Task: estimate the r²SCAN result for TiGeSi (C2/c, monoclinic) ((001) plane strained biaxially by +1.6%).
Answer: volume 15.3 Å³ per atom

Task: estimate the PBEsol result for In2Au2O3S3 (C2) (+2% biaxial strain in the (100) plane).
Answer: longest distance from O to its first shell of neighbours 2.235 Å and strain normal to the (100) plane -2.105 %

Task: estimate the PBEsol result for Li2CrF6 (P42/mnm).
Answer: net magnetic moment 0.22 μB per atom

Task: estimate the r²SCAN result for Al2Ga6P7As (P3m1, trigonal) ((0001) plane strained biaxially by +0.75%).
Answer: mean electron effective mass 0.20 electron masses

Task: estimate the r²SCAN result for HfLi8O6 (R-3, rhombohedral) (2.5 GPa).
Answer: calculated band gap 6.15 eV

Q: What does PBE give for R-Nb2O5 (C2/m, monoclinic) ((001) plane strained biaxially by -1%) (remark: doubtful: the pseudopotential, basis or grid may have caused an error)?
A: The longest distance from Nb to its first shell of neighbours is 2.317 Å and the strain normal to the (001) plane is 0.853 %.

Q: What does MACE-MPA-0+D3(BJ) (machine-learned potential) give for BaBrI (F-43m, cubic) (2 GPa) (remark: without LO-TO splitting)?
A: The highest zone-center phonon frequency is 103 cm⁻¹.

Q: What does RPBE give for Ni2Ir3Fe (P3m1, trigonal)?
A: The density of states within about 0.2 eV of the Fermi level is 1.602 states/eV per atom.

In the lab, AlScO3 (perovskite, Pnma) at ambient pressure shows a density of 4.28 g/cm³.
Q: What does r²SCAN give for AlScO3 (P3m1) (at 4.5 GPa)?
A: The lattice constant a is 3.111 Å, the lattice constant c is 6.361 Å, the density is 3.735 g/cm³ and the mean distance to the nearest neighbour is 1.874 Å.

Q: What does PBEsol give for D022 VAl3 (I4/mmm) (remark: doubtful)?
A: The density of states within about 0.2 eV of the Fermi level is 0.213 states/eV per atom.

Q: What does LAK give for AuPdTi2 (Pmm2, orthorhombic) (uniaxially strained by +1.5% along [001])?
A: The density of states within about 0.2 eV of the Fermi level is 0.989 states/eV per atom, the mean Fermi velocity is 2.848 10⁵ m/s, the energy relative to the unstrained cell is 2.050 meV/atom and the uniaxial stress, positive in tension is 2.412 GPa.

Q: What does GFN1-xTB (tight binding) give for ReMo2ZrS8 (P3m1, trigonal) ((0001) plane strained biaxially by -2.4%) (remark: doubtful: it relaxed to a cell whose proportions differ from the given one's by over 8%)?
A: The density of states within about 0.4 eV of the Fermi level is 0.263 states/eV per atom, the energy relative to the unstrained cell is 13.12 meV/atom and the mean in-plane stress, positive in tension is -4.863 GPa.

Task: estimate the r²SCAN+D3(BJ) result for Nb2SSe2Te (P3m1, trigonal).
Answer: formation energy -0.92 eV per atom

Task: estimate the MACE-MPA-0 (machine-learned potential) result for HfGeTiO6 (P3m1).
Answer: lowest optical phonon at the zone centre (negative if imaginary) -29.32 cm⁻¹

Task: estimate the PET-MAD-S 1.6 (machine-learned potential) result for GaInP2 (P3m1, trigonal) ((0001) plane strained biaxially by +2.4%).
Answer: energy relative to the unstrained cell 12.54 meV/atom and mean in-plane stress, positive in tension 3.510 GPa

Q: What does r²SCAN give for Al5InN6 (Cm, monoclinic)?
A: The lattice constant a is 11.63 Å, the lattice constant b is 3.166 Å, the lattice constant c is 7.533 Å, the density is 4.133 g/cm³, the mean distance to the nearest neighbour is 1.904 Å and the β of the conventional cell is 104.8 °.

When ZnSiN2 (Pna21) is measured, a = 5.246, b = 6.28, c = 5.022 Å (powder XRD, on the paper's own axes).
Task: estimate the PBE result for orthorhombic ZnSiN2 (Pna21) (+1.5% uniaxial strain along [010]).
Answer: lattice constant a 5.258 Å, lattice constant b 6.405 Å, lattice constant c 5.059 Å, density 4.737 g/cm³, mean distance to the nearest neighbour 1.834 Å and shortest distance from Si to its first shell of neighbours 1.753 Å

Q: What does r²SCAN give for Pt3Hf2Se10 (P-3m1, trigonal) (at the lattice parameters of Ti2Pt3Se10)?
A: The density of states within about 0.4 eV of the Fermi level is 0.146 states/eV per atom.

Task: estimate the LDA result for LiBaF3 (Pm-3m).
Answer: volume 11.9 Å³ per atom

Experimentally, unstrained Rb2CrF6 (Fm-3m) has a volume of 17.20 Å³/atom (diffraction).
Task: estimate the MACE-MPA-0 (machine-learned potential) result for Rb2CrF6 (Fm-3m) (+2% biaxial strain in the (001) plane).
Answer: volume 20.9 Å³ per atom

Task: estimate the HSE06@PBE result for defect chalcopyrite Ga2CdTe4.
Answer: calculated band gap 1.66 eV

Q: What does rev-vdW-DF2 give for SnGeO2 (P4/nmm) (+3% uniaxial strain along [110])?
A: The lattice constant a is 3.787 Å, the lattice constant c is 9.142 Å, the density is 5.659 g/cm³, the mean distance to the nearest neighbour is 2.180 Å, the shortest distance from Sn to its first shell of neighbours is 2.233 Å and the longest distance from Sn to its first shell of neighbours is 2.233 Å.

Q: What does PET-MAD-S 1.6 (machine-learned potential) give for AlGaInN3 (Cm, monoclinic)?
A: The lowest optical phonon at the zone centre (negative if imaginary) is 140.4 cm⁻¹.

Q: What does SevenNet-0 (machine-learned potential) give for Zn3CdS4 (P-43m, cubic)?
A: The volume is 21.6 Å³ per atom.

Task: estimate the HSE06 result for ScYSi2O7 (C2, monoclinic).
Answer: calculated smallest direct gap 6.684 eV

Q: What does PET-OMat-S (machine-learned potential) give for Ti2TaZrSi4 (Pmmm, orthorhombic) (remark: without LO-TO splitting)?
A: The highest zone-center phonon frequency is 377 cm⁻¹.

Task: estimate the r²SCAN result for HgPbSTe (Pmm2, orthorhombic).
Answer: density of states within about 0.2 eV of the Fermi level 0.045 states/eV per atom

Q: What does PBEsol give for Ca2AlTaO6 (P4/mmm) (remark: doubtful)?
A: The hole mass (harmonic mean over directions) is 1.176 m_e.

Q: What does PBE give for ZrHfGe2O8 (P2, monoclinic) (sheared by +2.25% between the [010] and [001] axes)?
A: The calculated band gap is 3.06 eV.

Task: estimate the SevenNet-0 (machine-learned potential) result for InGe (F-43m, cubic).
Answer: formation energy 0.16 eV per atom

Task: estimate the PBE result for SiC (Cm).
Answer: density of states within about 0.2 eV of the Fermi level 0.224 states/eV per atom

Experiment gives GaAs (F-43m) a transverse speed of sound of 3.35 km/s (single crystal, 300 K, piezoelectrically active shear mode). Experiment gives GaAs (cubic, F-43m) a Debye temperature of 344 K. Experiment gives GaAs (zincblende, F-43m) a shear modulus of 48.8 GPa (isotropic polycrystal average) and a Young's modulus of 120 GPa.
Task: estimate the RPBE result for WZ GaAs (remark: doubtful: differences from other cells or methods may come from unequal k-meshes, smearings or other settings).
Answer: shear modulus (Hill average) 38.69 GPa, Young's modulus (Hill average) 94.45 GPa, transverse speed of sound in a polycrystal 2.840 km/s and elastic Debye temperature 319.8 K